Computed values

The etch step (*N)3Si(NH2) + HF(g) + HF(g) → (*N)2SiF(NH2) + *NH + HF(g) (HF breaking the Si-N back bond, with a second HF as the proton's relay) on β-Si3N4(10-10) with 4.5 NH2 and 4.5 NH per nm² (1.32 nm² cell) was studied in rev-vdW-DF2//r2SCAN+rVV10 (remark: not checked against measurements; a better way to the gas may need less), where its energy required to desorb the volatile reaction product equals 0.91 eV. Within harmonic transition-state theory on RPBE//rev-vdW-DF2, the reaction Mo((CH3)3CNH)(NH3)* → Mo((CH3)3CNH)(NH2)* + H* on Mo/N-terminated β-Mo2N(001) (remark: the program warned about an electronic state) is found to have a log10 of the forward rate coefficient in s⁻¹ at 200 °C of 6.1, a log10 of the forward rate coefficient in s⁻¹ at 300 °C of 7.2, a log10 of the forward rate coefficient in s⁻¹ at 400 °C of 8.0 and a log10 of the site-normalized backward rate constant in s⁻¹ at unit coverages, 300 °C of -1.4. hydrogen transfer from adsorbed SiH3N(C(CH3)(NCH3))(CH3) to the Cu(111) surface leaving adsorbed SiH2N(C(CH3)(NCH3))(CH3) was studied in rev-vdW-DF2 (remark: this method missed its lab check; it probably has a faster way to split), where its activation energy (Ea) relative to the adsorbed reactant state equals 0.04 eV and its energy of the activated complex relative to the reactant in the gas phase equals -0.86 eV. an O vacancy near the interface of amorphous Al2O3 on bixbyite In2O3(001) (2.4 Å into the bixbyite In2O3 from interface 1, at a site bonded to 4 In) was studied in HSE (remark: one site in one model; this method missed its lab check), where its effective correlation energy U for defect charge q = +1 equals -0.18 eV. Within harmonic transition-state theory on RPBE//rev-vdW-DF2, MoF6(a) → MoF5(a) + F(a) on the Mo(321) facet (remark: it probably has a faster way to split; no saddle, as the path falls straight to the products; a reactant or product has no intact minimum; further bonds break past the saddle) is found to have a log10 of the site-normalized backward rate constant in s⁻¹ at unit coverages, 300 °C of -7.0. one Ta atom on suspended single-layer 1H-WSe2 with a vacancy cluster of one W plus three nearest-neighbour Se atoms, cut from the top face (as-landed position, atom supplied from below) was studied in r2SCAN+rVV10 (remark: this method missed its lab check), where its atom height above the monolayer mid-plane equals -0.19 Å. Within r²SCAN, polar orthorhombic (Pca21) ZrO2 with Gd on 3.12% of the cation sites and Nb on 3.12% of the cation sites (stress-free, one quasi-random Zr30GdNbO64 cell, uniform polarization reversal with the polar and spacer layers swapping roles) (remark: not checked against measurements) is found to have an energy of the switched state referenced to the as-built state, dopants staying on the same sites of 0.4 meV per formula unit and a spontaneous polarization Ps (half the switched charge along c) of 51.1 μC cm⁻². Zn on Si's site in diamond cubic Si (Fd-3m) (neutral, 2 unpaired electrons, 1e20 defects/cm³) was studied in r2SCAN + T-matrix and Boltzmann transport (remark: this method missed its lab check; leaves out scattering by the defect's spin or reorientation; rough, as its electronic state depends on the k-points; sensitive to a small gap between the defect's levels), where its average phonon-defect scattering rate at 1 THz equals 0.35 ns⁻¹, its average phonon-defect scattering rate at 1.5 THz equals 2.1 ns⁻¹, its average phonon-defect scattering rate at 2 THz equals 10 ns⁻¹, its average phonon-defect scattering rate at 3 THz equals 340 ns⁻¹, its average phonon-defect scattering rate at 4 THz equals 150 ns⁻¹ and its average phonon-defect scattering rate at 6 THz equals 120 ns⁻¹. Within GGA-PBEsol, rocksalt-structured Zn0.67Mg0.33O with substitutional Sr at a cation fraction of 8.33% (fully relaxed, single Zn28Mg16Sr4O48 SQS) (remark: not checked against measurements) is found to have an a-axis length of 4.337 Å. Within ωB97X-D3(BJ), the ligand-exchange pathway from CrO2Cl2 + AlH3 to CrH(O)2Cl + AlH2Cl in the gas phase is found to have a newly formed Al–Cl bond distance in product 2 of 2.10 Å, a Mayer bond index for the Al-Cl bond formed in the second product of 1.18 and a Hirshfeld atomic charge of Al in the second reaction product of 0.52 e. the reaction CH3* → CH2* + H* on Al-terminated RuAl(100) precovered with 5.6 CH3 per nm² (slab area 1.07 × 10⁻¹⁴ cm² per cell) was studied in RPBE//rev-vdW-DF2 (remark: not checked against measurements; the layer rearranges into a higher form than its reference, and a lower one may exist), where its surface reaction energy ΔE, each adsorbate in its own cell equals 0.82 eV. the gas-phase EI fragmentation pathway SnCl2(CO) + e⁻ → [SnCl2]⁺ + CO + 2e⁻ was studied in B2GP-PLYP-D3(BJ)//ωB97X-D3(BJ) (remark: not checked against measurements), where its reaction threshold energy from thermochemistry at 0 K equals 10.17 eV. an isolated pair of neutral Ar and Tc atoms (lowest electronic state found, the interaction energy over the bare nuclei's repulsion) was studied in scalar-relativistic r2SCAN (remark: not checked against measurements; r2SCAN's free Tc atom has a configuration that isn't the lowest in CCSD(T)), where its Coulomb screening function at an internuclear distance of 2.6 Å equals 7.06e-05, its Coulomb screening function at an internuclear distance of 2.8 Å equals 3.75e-05 and its Coulomb screening function at an internuclear distance of 3 Å equals 1.9e-05. the gas-phase dissociative electron attachment e⁻ + HiPr-fmd → (CH3)2CHNHCHNC(CH3)2⁻ + H (parent molecule: N,N'-diisopropylformamidine) was studied in ωB97M-V//ωB97X-D3(BJ) (remark: not checked against measurements), where its reaction threshold energy from thermochemistry at 0 K equals 3.55 eV. Within r2SCAN+rVV10//rev-vdW-DF2, the reaction Al(CH3CH(CH2)CH3)2(Cp)* → Al(CH3CH(CH2)CH3)2* + (Cp)* on Al/Co-terminated CoAl(110) (remark: the same calculation in rev-vdW-DF2 missed its lab check; the energy of spin polarization is rev-vdW-DF2's; the barrier may be too low, as DFT didn't follow the whole path; the slab's lower magnetic state isn't used) is found to have an activation energy (Ea) relative to the adsorbed reactant state of 0.76 eV and an energy of the activated complex relative to the reactant in the gas phase of -2.76 eV. Within DD-r2SCAN, the Ga vacancy paired with interstitial H (V_{Ga}–H_{i}) in monoclinic ZnGaInO4 (P2/m) (cation-ordered cell, M = 1 μB at charge -1, M = 0 μB at charge -2) (remark: one charge is never the lowest (negative U); such barriers missed their lab check, and real ones can be far lower) is found to have an electron capture barrier Eb (classical, CCD, initial charge state q = -1) of 0.12 eV, an Eb (Marcus), electron capture, q = -1 of 0.21 eV and a Marcus-theory energy barrier to hole capture, initial charge -2 of 0.12 eV. Within HSE06-D3(BJ)//r2SCAN+rVV10 with a CCSD(T) cluster correction, the etch step (*O)SiF3 + HF(g) + HF(g) → *OH + HF(g) + SiF4(g) (HF breaking the last Si-O back bond, with a second HF as the proton's relay; once the site has reacted with 1 HF) on amorphous SiO2 with an areal fluorine density of 4.1 atoms/nm² (surface Si with pre-reaction bonds to F of 1.56, 1.57 and 1.57 Å and to O of 1.61 Å, of which the 1.61 Å one breaks, lateral cell area 1.45 nm²) (remark: not checked against measurements; one patch of a glass that a learned potential made; one site of one small amorphous model; the surface is metastable, as it has a lower form) is found to have a ΔE_ads of the co-adsorbed reactant pair (negative if favorable) of -0.58 eV, a reaction energy from separated reactants to separated products of -0.20 eV, an E(adsorbed products) − E(separated reactants) of -0.81 eV and a ΔE for desorbing both volatile reaction products of 0.62 eV. Within HSE06 on r2SCAN geometries, an O atom (bonded to 4 Ga at 2.00 to 2.05 Å) in amorphous-phase Ga2O3 (defect-free, melt-quenched sample 4) (remark: such values missed their lab check; a learned potential made the glass) is found to have a ¹⁷O quadrupolar coupling constant C_Q of -1.18 MHz. gaseous HfCl2(OH) (name: dichloro(hydroxo)hafnium) was studied in binary-encounter-Bethe (BEB) theory on Hartree-Fock orbitals with an ωB97M-V threshold (remark: not checked against measurements; Hartree-Fock's electronic state may differ from DFT's), where its total ionization cross section at an incident electron energy of 8 eV equals 0.0596 Å², its total ionization cross section at an incident electron energy of 10 eV equals 0.359 Å², its total ionization cross section at an incident electron energy of 12 eV equals 0.621 Å², its total ionization cross section at an incident electron energy of 15 eV equals 1.89 Å², its total ionization cross section at an incident electron energy of 20 eV equals 4.82 Å² and its total ionization cross section at an incident electron energy of 30 eV equals 8.50 Å². gaseous IrCl(OH) (name: chloro(hydroxo)iridium) was studied in PBE0-D3(BJ)//ωB97X-D3(BJ) (remark: not checked against measurements), where its vertical first electron affinity equals 2.20 eV, its adiabatic electron affinity equals 2.40 eV and its anion vertical detachment energy equals 2.56 eV. the clean Ti-terminated TiN(111) surface with an adsorbed Pd_3 cluster (lowest-energy isomer identified, without surface reaction) was studied in GGA-PBEsol (remark: the same calculation in r2SCAN+rVV10 missed its lab check; includes a change of the slab's own moment; the program warned about an electronic state; the slab's magnetism may be an artefact), where its energy per atom to break the cluster up completely into isolated adatoms on the surface equals 0.15 eV and its energy required to detach a single atom from the cluster onto the bare surface as an isolated adatom equals 0.27 eV. one V atom on a free-standing trigonal-prismatic (1H) WS2 monolayer missing two adjacent S atoms from its upper face (as-landed position, atom supplied from below) was studied in r2SCAN+rVV10 (remark: this method missed its lab check), where its atom height above the monolayer mid-plane equals -2.98 Å. Experiment gives PdLa2O4 (I4/mmm) a = 4.055, c = 12.62 Å (diffraction). Within r²SCAN, T′-PdLa2O4 (I4/mmm) is found to have a unit cell dimension a of 4.065 Å and a c-axis length of 12.583 Å. Within HSE, Mg on B's site in free-standing monolayer h-BN (remark: such sites, shapes and spins missed their lab check) is found to have a M_tot (spin only, q = +1) of 2 Bohr magnetons, a nearest-neighbour Mg–N distance in charge state +1 of 1.96 Å, a Bader charge of the Mg atom in charge state +1 of 1.71 e, a M_tot (spin only, q = 0) of 1 Bohr magnetons, a nearest-neighbour Mg–N distance in charge state 0 of 1.89 Å and a Bader charge of the Mg atom in charge state 0 of 1.69 e.